N3 P1 Zr4 (space group Pm-3m)
functional: LDA
volume: 13.1 Å³ per atom

Au1 Ge1 Li1 S2 Se2 Sr1 (space group P1)
functional: rev-vdW-DF2
volume: 23.6 Å³ per atom

Ga1 Ti3 (space group Pm-3n)
functional: AM05
volume: 15.7 Å³ per atom
experimental value: Ga1 Ti3 (P63/mmc): volume 16.54 Å³/atom (diffraction)

ordered Hf0.75Ti0.25P (space group P3m1), under 2.5 GPa
functional: MACE-MPA-0 (machine-learned potential)
volume: 16.9 Å³ per atom

Ge1 Hg1 Na2 Se4 (space group I-42m)
functional: PBEsol
volume: 23.8 Å³ per atom

Ti2NP (space group R3m)
functional: MACE-MPA-0 (machine-learned potential)
volume: 12.1 Å³ per atom

Heusler ScCo2Sn, under 10 GPa
functional: PBEsol
volume: 13.5 Å³ per atom
experimental value: ScCo2Sn (Fm-3m) at ambient pressure: volume 14.81 Å³/atom (diffraction)

Cd3 S1 Te4 Zn2 (space group Cm), under biaxial strain of -2.4% in the (010) plane
functional: Stillinger-Weber (force field)
volume: 28.8 Å³ per atom

Sr3PbTe4 (space group P4/mmm)
functional: r2SCAN
volume: 37.1 Å³ per atom

In6P3As2Sb (space group Pmm2)
functional: PET-MAD-S 1.6 (machine-learned potential)
volume: 28.0 Å³ per atom

zirconium orthosilicate (space group I41/amd), under biaxial strain of +1.5% in the (110) plane
functional: vdW-DF-C09
volume: 11.1 Å³ per atom
experimental value: unstrained ZrSiO4 (I41/amd): volume 10.94 Å³/atom (diffraction)

Cu3 Ge1 La2 (space group Pmm2)
functional: HSE06
volume: 22.0 Å³ per atom

Pt1 S1 Se5 Sn2 (space group P3m1), under 2 GPa
functional: vdW-DF3-opt2
volume: 22.4 Å³ per atom

Ag1 Tb1 Te2 (space group P-421m), under 1.5 GPa
functional: HSE06
volume: 29.2 Å³ per atom

I6 In1 Pb1 Sc1 (space group P312)
functional: r2SCAN
volume: 44.3 Å³ per atom

wurtzite-derived Mg2PN3, under biaxial strain of +2% in the (100) plane
functional: PBEsol
volume: 11.1 Å³ per atom
experimental value: unstrained Mg2PN3 (Cmc21): volume 10.87 Å³/atom (diffraction)